DFT results

When SSeZn2 [P3m1] is calculated with PBE, the a-axis length is 3.949 Å, the cell length c is 12.94 Å, the D_calc is 4.597 g/cm^3, the average nearest-neighbor distance is 2.398 Å and the shortest interatomic distance is 2.359 Å. We ran PBEsol on a Cd atom occupying an In lattice site (Cd_In) (next to 3 In and 11 Li) in In4Li5 [P-3m1] (1 out of 16) and found that its a-axis length is 4.716 Å, its cell length c is 8.736 Å, its mean distance between the dopant and its 14 nearest neighbours is 3.075 Å and its ΔV_atom/V_atom is -0.279 %. When a Bi atom occupying a Nb lattice site (Bi_Nb) in CHfNNb [R3m] (1 out of 7) is calculated with PBE, the a-axis length is 3.235 Å, the cell length c is 15.87 Å, the mean distance between the dopant and its 6 nearest neighbours is 2.406 Å and the ΔV_atom/V_atom is 3.655 %. We ran PBEsol on alpha-cristobalite SiO2 [P43212] and found that its a-axis length is 5.014 Å, its D_calc is 2.276 g/cm^3, its average nearest-neighbor distance is 1.630 Å and its shortest interatomic distance is 1.630 Å. As measured, it has a = 4.979 Å (cristobalite (tetragonal)) and a density of 2.3 g/cm³ (cristobalite, listed as specific gravity). When Al substituting for Zn in InGaZnO4 [R3m] (1 in 7) is calculated with PBE, the a-axis length is 3.360 Å, the cell length c is 26.06 Å, the mean distance between the dopant and its 4 nearest neighbours is 1.834 Å and the ΔV_atom/V_atom is 0.044 %. When AgAl [P3m1] is calculated with PBEsol, the a-axis length is 2.878 Å and the cell length c is 18.24 Å. When TaMoS4 [P-3m1] is calculated with PBE+D3(BJ), the a-axis length is 3.226 Å and the cell length c is 24.01 Å. When zinc-blende cadmium selenide [F-43m] is calculated with PBEsol, the a-axis length is 6.088 Å, the D_calc is 5.632 g/cm^3, the average nearest-neighbor distance is 2.636 Å and the average distance between Se and its 4 nearest neighbours is 2.636 Å. Experimentally, it has a = 6.077 Å (zinc blende) and a density of 5.655 g/cm³ (zincblende, 300 K). When CuPt-type As2GaIn is calculated with PBE, the a-axis length is 4.222 Å and the cell length c is 20.75 Å. We ran PBEsol on MgCoO2 [Pc] and found that its a-axis length is 3.188 Å, its lattice constant b is 5.454 Å and its cell length c is 6.345 Å. When KFeCl3 [Pnma] is calculated with PBEsol, the a-axis length is 8.583 Å, the lattice constant b is 3.661 Å, the cell length c is 14.19 Å, the D_calc is 2.998 g/cm^3, the average nearest-neighbor distance is 2.549 Å and the shortest interatomic distance is 2.359 Å. Experiment gives it a = 8.712, b = 3.845, c = 14.15 Å (diffraction, on the paper's own axes). When Ge3Si3N8 [P-6] is calculated with PBEsol, the a-axis length is 7.832 Å and the cell length c is 2.994 Å. We ran r²SCAN on K substituting for Na in NaLuS2 [R-3m] (1 in 7) and found that its a-axis length is 3.899 Å, its cell length c is 20.18 Å, its mean distance between the dopant and its 6 nearest neighbours is 2.988 Å and its ΔV_atom/V_atom is 2.525 %. We ran PBEsol on LaCoSi [P4/nmm] and found that its a-axis length is 3.994 Å, its cell length c is 7.178 Å, its D_calc is 6.552 g/cm^3, its average nearest-neighbor distance is 2.540 Å and its shortest interatomic distance is 2.304 Å. Experimentally, it has a = 4.083, c = 7.194 Å. When a Sr atom occupying a Ca lattice site (Sr_Ca) in CaSb2Zn2 [P-3m1] (1 out of 6) is calculated with PBE, the a-axis length is 4.508 Å, the cell length c is 7.519 Å, the mean distance between the dopant and its 6 nearest neighbours is 3.309 Å and the ΔV_atom/V_atom is 1.105 %. When a (11-20)-oriented slab of CoFe (approximately 9 Å thick) is calculated with PBE (remark: doubtful), the a-axis length is 3.921 Å and the lattice constant b is 4.256 Å. We ran PBE on cadmium metastannate [C2/m] and found that its a-axis length is 12.15 Å, its lattice constant b is 3.301 Å, its cell length c is 7.551 Å, its D_calc is 6.410 g/cm^3, its average nearest-neighbor distance is 2.082 Å and its conventional unit cell angle β is 107.3 °. In experiments on CdSnO3 (perovskite type, Pnma), the density is 7.615 g/cm³ (X-ray cell volume). When SnPtSSe3 [P3m1] is calculated with PBE+D3(BJ), the a-axis length is 3.771 Å and the cell length c is 10.66 Å. When Nb3O8Ta [Cmmm] is calculated with PBEsol, the a-axis length is 6.948 Å, the lattice constant b is 6.962 Å, the cell length c is 5.787 Å, the D_calc is 6.973 g/cm^3, the average nearest-neighbor distance is 2.009 Å and the shortest interatomic distance is 1.992 Å. We ran PBE on O6SnSr2Ti [C2/m] and found that its a-axis length is 9.824 Å, its lattice constant b is 5.680 Å and its cell length c is 5.712 Å. When C2SiSn [I-42d] is calculated with PBE, the a-axis length is 4.745 Å and the cell length c is 9.316 Å. When a Ge atom occupying an As lattice site (Ge_As) (site 1 of 3) in AsGa2P [Pm] (1 out of 6) is calculated with r²SCAN, the a-axis length is 6.845 Å, the lattice constant b is 3.894 Å, the cell length c is 9.670 Å, the mean distance between the dopant and its 4 nearest neighbours is 2.425 Å and the ΔV_atom/V_atom is 0.143 %. We ran r²SCAN on a Sn atom occupying a Hf lattice site (Sn_Hf) in Hf2N4NbTa [P-6m2] (1 out of 8) and found that its a-axis length is 3.040 Å, its cell length c is 11.20 Å, its mean distance between the dopant and its 6 nearest neighbours is 2.396 Å and its ΔV_atom/V_atom is 1.480 %. We ran PBEsol on Ga5InN6 [R3] and found that its a-axis length is 5.614 Å and its cell length c is 15.80 Å.